DFT results

Compound	Space group	Case	Theory	Remark	Result	lab value
C1 Ge1 Si4	P3m1	phosphorus-on-germanium substitution (P$_{\mathrm{Ge}}$), 1 of 4 replaced	r2SCAN	-	unit-cell edge length a 3.673 angstrom; c-axis length 8.893 angstrom; avg. dopant–NN distance (4 neighbors) 2.052 angstrom; relative change in volume per atom -0.432 %	-
(11$\bar{2}$0)-oriented ordered Na$_{0.5}$Li$_{0.5}$Cl surface	R$\bar{3}$m	film thickness 11.3 Å	PBE	-	ionization potential 6.45 eV	-
delta-MoN	P63mc	C substituting for N (site 2 of 2), 1 in 16	PBE	-	unit-cell edge length a 5.755 angstrom; c-axis length 5.666 angstrom; avg. dopant–NN distance (6 neighbors) 2.167 angstrom; relative change in volume per atom 0.179 %	-
TiPdSi$_2$ (titanium palladium silicide)	Pmn2$_1$	(100)-oriented surface, film thickness 7.8 Å	WC	-	electronic DOS in a window of about ±0.2 eV centered on the Fermi energy 0.557 states/eV per atom	-
ordered MgSn$_{0.5}$Si$_{0.5}$N$_2$	I$\bar{4}$	neutral silicon-on-tin antisite defect (Si$_{\mathrm{Sn}}$), 32-atom host supercell	HSE06@PBE	-	computed maximum bandgap in the neighbourhood of the Fermi energy 3.535 eV; computed electronic gap between occupied and empty levels 3.535 eV	-
Cr2AlB2	Cmmm	Ga substituting for Al, under +1% of biaxial strain in the (100) plane (on the ordered crystal's own axes), 1 in 5	PBEsol	-	substitution energy 0.67 eV	-
Ge1 In2 Te4	R$\bar{3}$m	-	rev-vdW-DF2	-	mean atomic volume 30.1 A^3/atom	-
(010)-oriented B1 Co2 P1 W2 surface	Pmn2$_1$	film thickness 11.7 Å	PBEsol	-	electronic DOS in a window of about ±0.2 eV centered on the Fermi energy 0.834 states/eV per atom	-
ordered Sc$_{0.6}$Al$_{0.2}$In$_{0.2}$N	Cm	-	HSE06	doubtful: it includes the strain energy of another functional's geometry	Sc$_3$In$_2$N$_5$–Sc$_3$Al$_2$N$_5$ mixing energy (C2/m endmembers as reference) 21.45 meV atom⁻¹	-
tantalum(IV) telluride	P6$_3$/mmc	atomically thin sheet, number of layers: 1	PBE+D3(BJ)	-	enthalpy of formation -0.17 eV/atom	-
VSnSe$_4$ (vanadium tin selenide)	P2/m	atomically thin sheet, number of layers: 1	vdW-DF-cx	-	work function Φ 5.43 eV	-
Ge2 Si1	P3m1	neutral germanium vacancy defect (v$_{\mathrm{Ge}}$) (site 6 of 8), germanium-rich, 36 atoms/cell	LDA	doubtful: it includes the strain energy of another functional's geometry	formation enthalpy 2.74 eV	-
InGaAlN$_3$ (indium gallium aluminum nitride)	Cm	-	PBEsol	-	conduction-band effective mass 0.16 m₀	-
ordered Sb$_2$Se$_{0.5}$Te$_{2.5}$	-	neutral tellurium vacancy defect (v$_{\mathrm{Te}}$) (site 1 of 3) in a sheet, pure-element reservoirs, 20-atom supercell	PBEsol+D3(BJ)	doubtful: it includes the strain energy of another functional's geometry	formation enthalpy 1.57 eV	-
rutile VO2	P42/mnm	(100) surface, 6.8 Å film	PBE	doubtful: it includes the strain energy of another functional's geometry	surface energy per unit area 0.53 J/m²	-
(11$\bar{2}$0)-oriented Al2 As1 Bi1 surface	R3m	film thickness 8.6 Å	r2SCAN	-	CBM depth below vacuum 3.93 eV	-
(010)-oriented stannous sulfide surface	Pnma	film thickness 8.1 Å	LDA	-	surface energy per unit area 0.57 J/m²	-
NaCuAs (sodium copper arsenide)	P6$_3$/mmc	neutral sodium vacancy defect (v$_{\mathrm{Na}}$), pure-element reservoirs, 24-atom supercell	PET-MAD-S 1.6 (machine-learned potential)	-	formation enthalpy 2.36 eV	-
NiAs-type SnCu	P63/mmc	(10-10) surface, 7.1 Å film	LDA	-	electronic DOS in a window of about ±0.2 eV centered on the Fermi energy 0.504 states/eV per atom	-
ordered Ga$_{0.8}$Al$_{0.2}$As	I$\bar{4}$	neutral aluminum-on-arsenic antisite defect (Al$_{\mathrm{As}}$) (next to 1 Al and 3 Ga), 30-atom host supercell	WC	doubtful	net spin magnetization integrated over the cell 0.172 μB; largest single-site spin moment (m$_{max}$) 0.044 μB	-
Bi3 Ge2 Sb1 Te8	Pm	atomically thin sheet, number of layers: 1	rev-vdW-DF2	-	CBM depth below vacuum 4.32 eV	-
indium monophosphide	-	-	revPBE+D3(BJ)	-	shear modulus (VRH average) 30.67 GPa; E$_{Hill}$ 79.86 GPa; c$_{11}$ 92.93 GPa; c$_{12}$ 54.41 GPa; c$_{44}$ 41.89 GPa; polycrystalline Poisson's ratio ν (Hill average) 0.302	shear modulus = 34 GPa, Young's modulus = 92 GPa (zincblende, single crystal, 300 K, any direction within (111) plane, derived from measured elastic constants, ultrasound velocity), C11 = 101 GPa, C12 = 56.1 GPa (zincblende, 300 K), C44 = 46 GPa (single crystal, 298 K), Poisson's ratio = 0.36
(110)-oriented bcc elemental tantalum surface	-	film thickness 9.3 Å	BLYP	-	electronic DOS in a window of about ±0.2 eV centered on the Fermi energy 1.390 states/eV per atom	-
InAlTe3	Cm	sheet, 1 layer	LDA	-	CBM depth below vacuum 5.12 eV	-
(11$\bar{2}$0)-oriented Ca2 I1 N1 surface	R$\bar{3}$m	film thickness 3.8 Å	HSE06@PBE	-	computed bandgap 2.29 eV	-
(11$\bar{2}$0)-oriented ordered Sc$_{0.5}$In$_{0.5}$N surface	R$\bar{3}$m	film thickness 9.9 Å	PBE	-	mean nearest-neighbour (NN) spacing 2.171 angstrom; vertical distance between the film's topmost and bottommost nuclei 8.146 angstrom; minimum distance between any two atoms 2.079 angstrom	-
elemental phosphorus	-	substitutional germanium atom (Ge$_{\mathrm{P}}$) in a sheet, 1 of 32 replaced	PBEsol	-	ionization potential 5.69 eV	-
Al2 As2 Ga1 P1	P3m1	neutral interstitial copper (Cu$_{\mathrm{i}}$), 24-atom host supercell	PBE	doubtful	net spin magnetization integrated over the cell 0.222 μB; largest single-site spin moment (m$_{max}$) 0.014 μB	-
Br2 Ge1 I2 Pb1	P2/m	atomically thin sheet, 2 ML	rVV10	-	mean nearest-neighbour (NN) spacing 2.987 angstrom; vertical distance between the top and bottom atoms 10.61 angstrom; average layer spacing d$_{avg}$ 6.653 angstrom	-
GaAl2As3	Imm2	(010) surface, 12.1 Å film	PBE	-	CBM depth below vacuum 4.17 eV	-
ordered GaP$_{0.875}$Sb$_{0.125}$	Cm	-	SevenNet-0 (machine-learned potential)	-	mean atomic volume 21.7 A^3/atom	-
beta-trisilicon tetranitride	-	-	PBEsol	-	unit-cell edge length a 7.625 angstrom; c-axis length 2.910 angstrom	a = 7.608, c = 2.91 Å (β)